Hf4CN3 in Cmmm was studied in LDA, where its volume per atom equals 11 Å^3/atom. Within r²SCAN, CaRaBaSO6 in #216 is found to have a static k value of 17. YClBr2 in #12 (biaxially strained by +2.25% in the (001) plane) was studied in HSE06+D3, where its theoretical energy band gap equals 5.4 eV. RhTa3 in #223 was studied in PBEsol+DMFT, where its highest long-lived on-site d-electron moment in the paramagnetic (PM) phase equals 0.033 μB, its largest instantaneous d-shell magnetic moment equals 1.295 μB and its mass enhancement m*/m equals 1.024. Within PBEsol, Sc4GaB3O12 in P-1 is found to have an elastic-constant Debye temperature TD of 416.4 K. AgCu2W in #123 was studied in PET-MAD-S 1.6 (machine-learned potential), where its VRH shear modulus G equals 61.14 GPa, its Hill-averaged Young's modulus equals 163.1 GPa, its C11 equals 296.5 GPa, its C12 equals 87.47 GPa, its C13 equals 131.1 GPa and its C33 equals 193.8 GPa. NbTaBaO6 in #8 (uniaxially strained by +0.75% along [001]) was studied in HSE06+BSE, where its electron–hole binding energy of the lowest direct excitonic state equals 1.146 eV, its lowest bright exciton energy equals 4.410 eV and its index of refraction at 589 nm (excitons included) equals 2.071. Within rVV10, MoNbSe3Te in #156 is found to have a C33 of 55.95 GPa, a C44 of 9.84 GPa and a νH of 0.278. InAuPd4 in #12 (at 3 GPa) was studied in TM, where its DOS near EF (about ±0.2 eV) equals 0.455 states/eV per atom. Within GW (G₀W₀@PBEsol), PbSbO2I in #107 is found to have a theoretical energy band gap of 2.1 eV. When PbSbO2I (alloy, I4/mmm) is measured, the band gap is 2.48 eV (UV/Vis diffuse reflectance). Within HLE17, Ga2Se5 in I4/m is found to have a theoretical minimum direct band gap of 2.043 eV. gallium niobate in #30 was studied in r2SCAN+D3(BJ)-ATM, where its volume per atom equals 11 Å^3/atom. Experimentally, GaNbO4 (C2) has a volume of 12.59 Å³/atom (diffraction). Within PBEsol, W2ZrTiN4 in #38 (same cell size and shape as TiNbW2N4) is found to have a theoretical energy band gap of 0.0 eV. Within HSE06, PNO in Cc (+2% biaxial strain in the (001) plane) is found to have a theoretical minimum direct band gap of 7.026 eV, a strain energy of 2.291 meV/atom and a ⟨σ∥⟩ (tension positive) of 1.715 GPa. Hf2Ru6C in Fm-3m was studied in PBEsol, where its intrinsic resistivity at 300 K equals 20 μΩ·cm. Within rMGGAC, Zn4CdS3Te2 in #160 (at 4 GPa) is found to have a theoretical energy band gap of 1.4 eV. AuNbTi in #164 was studied in OFR2, where its volume per atom equals 17 Å^3/atom. Within MACE-MPA-0 (machine-learned potential), L12 Co3Ta is found to have a volume per atom of 12 Å^3/atom. Experimentally, it has a volume of 12.36 Å³/atom (diffraction). Within LDA, yttrium oxytelluride in #139 (at 2.5 GPa) is found to have a theoretical energy band gap of 1.1 eV. Within HSE06+D3, Cu2TeBr6 in #148 (uniaxially strained by +1.2% along [1-100]) (remark: doubtful: the cell may not be fully relaxed) is found to have an a of 6.908 Å, a mass density of 4.483 g/cc and an avg. transverse strain εT of -0.349 %. IrTi2Ge5 in #21 was studied in PBEsol, where its ΔHf equals -0.4 eV per atom. copper aluminum ditelluride in #166 was studied in TASK, where its DOS near EF (about ±0.2 eV) equals 0.318 states/eV per atom and its mean carrier speed at the Fermi energy equals 5.076 10⁵ m/s. In6NbTiSc4 in #139 was studied in PBEsol, where its frequency of the lowest Γ-point optical mode (negative values denote imaginary frequencies) equals 71.70 cm^-1. δ′-niobium nitride in #194 (uniaxially strained by +0.8% along [0001]) was studied in HSE12, where its theoretical energy band gap equals 0.0 eV. As measured, unstrained NbN (phase not stated) has a band gap of 0 eV (a metal, no gap). Within PBEsol, Al4ZnSb4S in #160 (under +2.25% shear between [0001] and [1-100]) is found to have a strain energy of 1.059 meV/atom and a τ_shear of 0.547 GPa. PdSe2Br6 in #2 was studied in r2SCAN+rVV10, where its theoretical minimum direct band gap equals 1.466 eV. Within SevenNet-l3i5 (machine-learned potential), Ca2CuS3 in Immm (remark: without LO-TO splitting) is found to have a maximum zone-center phonon frequency (no LO-TO splitting) of 291 cm^-1. Within HISS, Co4Al3Ge in P4/mmm (-3% biaxial strain in the (001) plane) (remark: doubtful) is found to have a ⟨σ∥⟩ (tension positive) of -8.238 GPa. Zr2VFe3 in R-3m was studied in PBEsol, where its net spin moment equals 0.3 Bohr magnetons per atom. Within r2SCAN+D4, BaSr4O5 in #139 is found to have a volume per atom of 18 Å^3/atom. MnY2Zn3 in #123 was studied in PBEsol, where its volume per atom equals 19 Å^3/atom. zinc metatitanate in #36 was studied in PBEsol, where its bulk modulus B equals 160 GPa.